La12PdGa3 (Im-3m)
functional: r²SCAN
atomic volume: 29.8 Å3/atom

Cs3MgH5 (I4/mcm)
functional: HSE06
theoretical min. direct gap: 3.47 eV

BaPdSb (P213)
functional: r²SCAN
density: 6.68 g cm⁻³
E_hull (compound itself excluded from the hull): 40 meV per atom
cohesive energy of the solid: 3.89 eV per atom
density of states at the Fermi level: 0.28 per eV per atom

LuCoNi3P2 (Pmn21), wavelength: 633, thickness: 10
functional: PBEsol
minimum plasma energy over polarizations: 2.18 eV
ratio of the two largest principal plasma energies (smaller/larger): 0.87
reflectance R at λ = 633 nm: 55 %
plasmonic quality factor −ε1/ε2 at 633 nm: 0.22
lightness L*: 76
redness (a*): 1

BaCN2 (I4/mcm)
functional: HSE06
theoretical band gap: 3.83 eV

BaIrB (Cmce)
functional: r²SCAN
atomic volume: 20.7 Å3/atom

SrCoGe (P4/nmm)
functional: r2SCAN+rVV10
magnetization M: 0.00 μB per atom

Be(SeCN)2 (Fdd2)
functional: r2SCAN+rVV10
density: 2.27 g cm⁻³
E_hull (compound itself excluded from the hull): 366 meV per atom
cohesive energy of the solid: 4.90 eV per atom

InSiTe3 (R-3)
functional: r²SCAN
formation energy: -0.31 eV per atom

Cs2MnI6 (Fm-3m)
functional: r2SCAN+rVV10
atomic volume: 40.1 Å3/atom

LiNbO3-type ZnSnO3 (R3c)
functional: r2SCAN+rVV10
density: 6.91 g cm⁻³
E_hull (compound itself excluded from the hull): 23 meV per atom
cohesive energy of the solid: 4.55 eV per atom

Zr5Sb3Se (P63/mcm)
functional: r²SCAN
atomic volume: 21.5 Å3/atom

KGaO2 (Pna21)
functional: DD-r2SCANH with spin-orbit coupling
difference between the lowest direct and fundamental band gaps (E_dir − Eg) in DD-r2SCANH: 0.00 eV

rhombohedral SrUO4
functional: HSE06
theoretical band gap: 3.55 eV

LuPd2Si2 (I4/mmm)
functional: r²SCAN
room-temperature resistivity: 15.4 μΩ·cm

ZnGeO3 ilmenite
functional: r²SCAN
electron density-of-states effective mass: 0.26 m_0
m*e along the lightest axis: 0.26 m_0
electron effective mass in the heaviest direction: 0.27 m_0
energy separation to the next conduction band at the CBM: 3.75 eV
density of states effective mass of holes mdh: 10.91 m_0
minimum eigenvalue of the hole effective-mass tensor: 1.82 m_0

demicheleite-(I) (BiSI) (Pnma), start: PBE
functional: G₀W₀@PBE
smallest direct G0W0 gap (PBE starting point): 2.50 eV
direct–fundamental QP gap difference E_dir − Eg (single-shot GW starting from PBE): 0.01 eV
experimental value: smallest direct gap 1.63 eV (room-temperature photoluminescence peak)

Hg(SeCN)2 (P21/c)
functional: r2SCAN+D4
formation energy: 0.37 eV per atom

LaRh (P63/mmc)
functional: r²SCAN
atomic volume: 24.9 Å3/atom

YbAgPb (P-6m2)
functional: r²SCAN
theoretical band gap: 0.00 eV

Hg3ZrTe2Br6 (P-3m1)
functional: HSE06
theoretical band gap: 3.11 eV

NaLuSi (F-43m)
functional: G₀W₀@r2SCAN
G0W0-corrected r2SCAN minimum direct band gap: 1.19 eV
direct QP gap minus fundamental QP gap (G_0W_0 from r2SCAN): 0.00 eV

Li2PdP (P63/mmc)
functional: a learned potential, harmonic, on a structure that the potential relaxed and DFT didn't
MLIP-predicted lowest ω_opt(Γ) (< 0 if imaginary): 40 cm⁻¹
highest Γ-point phonon frequency without LO-TO splitting (machine-learning potential): 429 cm⁻¹
lowest phonon frequency at cell-doubling wavevectors from a machine-learning potential (negative if imaginary): -18 cm⁻¹
largest imaginary phonon frequency from a machine-learning potential (given as negative, 0 if none): -38 cm⁻¹
highest phonon frequency from a machine-learned interatomic potential: 434 cm⁻¹

Li2MgZnSb2 (I-42d)
functional: optB86b-vdW
density: 4.20 g cm⁻³